Calculated properties

| crystal | symmetry | system | observed | theory | remark | result |
|---|---|---|---|---|---|---|
| Li3 Ru1 | #194 | fixed Mg3Ru cell | - | DFT (LDA) | - | density of states within about 0.2 eV of the Fermi level 1.037 states/eV per atom; spin polarisation near the Fermi level -68.63 %; largest spin moment on one atom 1.000 μB |
| Ag1 In1 Sn1 | #8 | - | - | DFT-HSE06 | - | theoretical band gap 0.00 eV |
| Zn3Te2Se | Immm | - | - | vdW-DF2 | - | formation energy -0.25 eV per atom |
| TaCuRhZn | I-4m2 | - | - | DFT-r2SCAN | - | theoretical band gap 0.00 eV |
| ordered W0.25Mo0.75SSe0.5Te0.5 | #156 | - | - | rVV10 | - | lowest optical phonon at the zone centre (negative if imaginary) 15.77 cm⁻¹ |
| Se5 Tl2 | #87 | - | - | DFT-PBEsol | doubtful | static dielectric constant 32.0 |
| InGeSb2 | R-3m | on the lattice of InSnSb2 | - | LAK | - | density of states within about 0.2 eV of the Fermi level 0.644 states/eV per atom; mean Fermi velocity 8.612 10⁵ m/s |
| Al1 Hf2 Nb1 | #123 | - | - | MACE-MPA-0 (machine-learned potential) | - | bulk modulus 135 GPa |
| Br1 Cl2 Na1 | #166 | - | - | DFT (LDA) | - | volume 23.8 Å³ per atom |
| Ba1 O3 Pt1 Sr1 | #12 | - | - | MACE-MPA-0 (machine-learned potential) | - | volume 16.9 Å³ per atom |
| C6 Ti5 V1 | #164 | - | - | DFT-HSE06 | - | theoretical band gap 0.00 eV |
| A15 V3Au | #223 | +1.6% isotropic strain within the (110) plane | unstrained V3Au (Pm-3m): volume 15.57 Å³/atom (diffraction) | BLYP | - | volume 15.3 Å³ per atom |
| Co3 Ir1 Ru2 Ta2 | #12 | - | - | DFT-PBEsol | - | volume 13.2 Å³ per atom |
| ordered Cd0.6Hg0.4S0.2Se0.8 | #160 | - | - | LDA+U | - | theoretical band gap 0.00 eV |
| Ag4Cd2Si2Se7S | Pm | - | - | DFT-HSE06 | - | mean distance from S to its nearest neighbour 2.140 Å; mean distance from Se to its nearest neighbour 2.286 Å |
| Cl2 Se2 Zr1 | #2 | - | - | optB88-vdW | doubtful | mean electron effective mass 2.16 electron masses |